According to RPBE, MoWO6 in Amm2, #38 (+3% uniaxial strain along [010]) (remark: doubtful) has an orientationally averaged effective hole mass (harmonic average) of 1.780 m_0. According to GGA-PBEsol, Cd2CaP2 in P-3m1, #164 (-1% biaxial strain in the (0001) plane) has an orientationally averaged effective hole mass (harmonic average) of 0.180 m_0, a total energy per atom referenced to zero strain of 2.315 meV per atom and an average in-plane stress (tensile positive) of -1.540 GPa. According to mBJ, GaTlPAs in Pmm2, #25 (remark: doubtful: the gap is so narrow that the bands may be inverted) has a conduction-band effective mass of 0.03 m_0. Measurements on Si0.5Ge0.5 (alloy, amorphous) find an optical gap of 1.45 eV (film, hydrogenated a-Si,Ge:H, about 50 at.% Ge, glow discharge, Tauc plot). At the GW (G0W0@PBE) level, SiGe in Pmna (+4.5% shear strain between [100] and [010]) shows a calculated E_gap of 0.60 eV. At the rev-vdW-DF2 level, SnSiPAs in R3m, #160 shows a mean Fermi velocity ⟨v_F⟩ of 10.20 10⁵ m/s. At the GGA-PBE level, Sn8NiY4 in Pmm2, #25 shows a largest atomic spin magnetic moment of 0.000 μB. At the DFT-LDA level, Sn2TiS6 in P-3m1, #164 shows a conduction-band effective mass of 0.86 m_0. At the PET-OMat-S (machine-learned potential) level, NiCoMo in P3m1, #156 shows a formation energy from the elements of 0.20 eV per atom. In the lab, W (Im-3m) shows a C44 of 152.7 GPa (single crystal, 293 K, ultrasonic), a Poisson's ratio of 0.28 (bcc), a longitudinal speed of sound of 5.22 km/s (polycrystal, 295 K), a transverse speed of sound of 2.909 km/s (cubic, 0 K) and a Debye temperature of 405 K (calorimetric, from specific heat at very low temperatures). At the DFT-LDA level, alpha-W shows an elastic stiffness c44 of 151.3 GPa, a Poisson's ratio (Voigt–Reuss–Hill average) of 0.295, a polycrystalline longitudinal elastic wave velocity v_l of 5.264 km/s, a shear sound speed (polycrystalline) of 2.841 km/s and a Debye temperature Θ_D from the average sound velocity of 379.8 K. At the GGA-PBE level, C in Fd-3m (-1% biaxial strain in the (111) plane) shows a lowest zone-center optical phonon frequency (negative if imaginary) of 1299 1/cm. Experimentally, unstrained AlN (2H, P63mc) has a band gap of 6.2 eV (direct). According to GW (G0W0@PBE), wurtzite AlN (+1% uniaxial strain along [11-20]) has a calculated E_gap of 5.72 eV. According to GGA-PBE, Ga2Cu9Au in P3m1, #156 (+1.6% biaxial strain in the (0001) plane, other dimensions held) (remark: doubtful) has an average DOS within approximately ±0.4 eV of the Fermi level of 0.326 states/eV per atom and a total energy per atom referenced to zero strain of 5.090 meV per atom. Measurements on Al2Au (Fm-3m) at ambient pressure find a volume of 18.00 Å³/atom (diffraction). According to GGA-PBE, purple plague (Al2Au) (at 6 GPa) has a cell volume per atom of 17.6 Å^3/atom. According to GLLB-SC, AlIn2P3 in I-4m2, #119 (on the lattice of In2AlAs3) has a conduction-band effective mass of 0.08 m_0. At the PET-OMat-S (machine-learned potential) level, SnZn2GeN4 in Pc, #7 (-1% biaxial strain in the (010) plane) shows a total energy per atom referenced to zero strain of 2.302 meV per atom and an average in-plane stress (tensile positive) of -2.855 GPa. According to HSE06@PBE, Hf2GeSiO8 in I-4 (+0.8% biaxial strain in the (001) plane) has a calculated minimum vertical band gap of 6.579 eV. According to PET-OMat-S (machine-learned potential), Li2MnN2 in P-3m1 (-1.5% uniaxial strain along [1-100]) has a cell volume per atom of 8.4 Å^3/atom. In the lab, Fe3Si (Fm-3m) at ambient pressure shows an ordered moment of 1.2 μB (for Fe). According to GGA-PBEsol, Fe3Si in Fm-3m (at 5 GPa) has an average DOS within approximately ±0.2 eV of the Fermi level of 0.888 states/eV per atom, a mean Fermi velocity ⟨v_F⟩ of 1.961 10⁵ m/s, a DOS spin polarization near E_F of 17.40 % and a largest atomic spin magnetic moment of 2.424 μB. According to PBE+U, Mn2Y2O7 in Fd-3m, #227 (spins ferromagnetic) has a largest atomic spin magnetic moment of 3.093 μB. At the GGA-PBE level, Ga2In3P5 in I-4m2, #119 (-1.2% uniaxial strain along [100]) shows a conduction-band effective mass of 0.06 m_0. At the r²SCAN level, ReW in Cmmm, #65 (+2% biaxial strain in the (100) plane, other dimensions held) (remark: doubtful: differences from other cells or methods may come from unequal k-meshes, smearings or other settings) shows a lowest zone-center optical phonon frequency (negative if imaginary) of 85.47 1/cm. At the GGA-PBEsol level, a two-dimensional structure of Mn4Se3Te shows a magnetic moment of 0.69 μ_B/atom. According to SevenNet-0 (machine-learned potential), Zr2ThO6 in P-31m, #162 has a Debye temperature Θ_D from the average sound velocity of 409.3 K. According to GFN1-xTB (tight binding), AlGa3As4 in P3m1, #156 (+3.6% uniaxial strain along [0001], other dimensions held) (remark: without LO-TO splitting) has an ω_max(Γ) of 299 1/cm.